When CaTaO2N in Pmc21, no. 26 is calculated with DFT (LDA), the volume is 11.8 Å³/atom.

When CdI2-type GeI2 is calculated with revTPSS (remark: it relaxed far from the starting structure), the volume is 46.0 Å³/atom. As measured, GeI2 (P-6m2) has a volume of 32.94 Å³/atom (diffraction).

We ran HSE06+D3 on filled skutterudite CeRu4Sb12 and found that its volume is 22.4 Å³/atom.

When YAB (YAl3(BO3)4) in R32, no. 155 is calculated with BLYP, the volume is 9.4 Å³/atom. In experiments on it, the volume is 9.02 Å³/atom (diffraction).